Simulation summary

## W$_2$InAgO$_8$ in I$\bar{4}$
r2SCAN results
computed direct band gap: 1.149 eV
experimental value: W2InAgO8 (P2/c): band gap = 3.12 eV (nanostructure, UV-vis diffuse reflectance)

## WTiO4 in Cmmm, -1% uniaxial strain along [100]
PBEsol results
computed band gap E$_g$: 0.0 eV

## 6H-SiC, started as P63mc
MEAM (force field) results
energy relative to the R3m phase: -382.8 meV atom⁻¹

## ordered Ga$_{0.6}$Al$_{0.4}$P in I$\bar{4}$m2
PBE results
harmonic mean of the directional hole effective masses: 0.261 m_e

## Na2MnN2 in P-3m1
SevenNet-l3i5 (machine-learned potential) results
volume: 14 Å³ per atom

## GeSn$_2$N$_4$ in P2$_1$/m
LDA results
volume: 15 Å³ per atom

## Ti$_2$CdGeO$_6$ in R3
PBE results
remark: doubtful
electron effective mass m*: 1.48 m_e

## NbZrP in Pnma
PBE results
volume: 18 Å³ per atom
experimental value: volume = 17.08 Å³/atom (diffraction)

## Ti$_2$ZrGeO$_8$ in P2, -1.5% uniaxial strain along [010]
rigid-ion Morse (force field) results
strain energy: 1.957 meV atom⁻¹
uniaxial stress (+ tensile, − compressive): -3.540 GPa

## SnCdO$_3$ in Cm
mBJ results
remark: doubtful
harmonic mean of the directional hole effective masses: 3.972 m_e

## scheelite WSrO$_4$, at 4 GPa
PET-OMAD-S (machine-learned potential) results
volume: 14 Å³ per atom

## TiMoN in Imma
PBEsol results
lattice constant a: 4.143 Å
cell length b: 4.254 Å
cell length c: 8.028 Å
D$_{calc}$: 7.409 g/cm3
mean nearest-neighbor separation: 2.024 Å
minimum first-shell distance around N: 1.990 Å

## RePdSe$_4$ in P3m1, at 0.5 GPa
rev-vdW-DF2 results
net spin moment: 0.2 μ_B/atom

## sanmartinite (WZnO$_4$), +1% uniaxial strain along [010]
SevenNet-l3i5+D3(BJ) (machine-learned potential) results
strain energy: 0.459 meV atom⁻¹
uniaxial stress (+ tensile, − compressive): 1.292 GPa

## LiAsO2 in R-3m
PBE results
harmonic mean of the directional hole effective masses: 1.015 m_e
G$_H$: 45.12 GPa
Hill Young's modulus E$_H$: 117.1 GPa
elastic modulus C$_{11}$: 206.3 GPa
elastic modulus C$_{12}$: 75.17 GPa

## TiZrHf$_2$O$_8$ in Cm, at 8 GPa
PBEsol results
harmonic mean of the directional hole effective masses: 2.490 m_e